Simulation summary

Tb$_{3}$Al in Pm-3m, #221 / r2SCAN / lowest E$_{f}$ (antisite pair) 1.52 eV
Sc$_{2}$Mg$_{2}$Cu in I4/mmm, #139, N at an interstitial site / r2SCAN / binding energy of an extra nitrogen atom to the host lattice 3.04 eV / ΔV on adding one N atom 3.0 Å³ / change in total magnetic moment of the cell on adding one N atom 0.00 μ_B
MgF2 in Pa-3, (311) surface / r2SCAN / surface energy 0.9 J/m²
calcium tungstate (CaWO$_{4}$) in P2/c, #13 / r2SCAN+U (remark: without LO-TO splitting) / highest-frequency Γ mode without LO–TO splitting 910 1/cm [observed: CaWO4 (scheelite, I41/a): highest zone-centre phonon = 912 cm⁻¹ (quoted from earlier observation)]
Mg$_{2}$HgSe$_{3}$ in Cc, #9 / the study of doping limits (r2SCAN+rVV10, against HSE06's band edges) / E$_{C}$ − E$_{F}$ at the n-type doping limit -0.06 eV / p-type pinning level E$_{pin}$ − E$_{VBM}$ 0.32 eV
Cs2LiVO4 in Cmc21 / the study of doping limits (r2SCAN, against HSE06's band edges) / E$_{C}$ − E$_{F}$ at the n-type doping limit 0.00 eV
TiTa2C3 in Immm / PBEsol / atomic volume 11 Å³ per atom
PbSnTe$_{2}$ in P4/mmm, #123, Li at an interstitial site / a hydrogen-like model (on r2SCAN+rVV10's band mass) (remark: a hydrogen-like estimate) / E$_{C}$ − E$_{D}$ 0.00 eV / deepest defect level measured from the nearest band edge 0.00 eV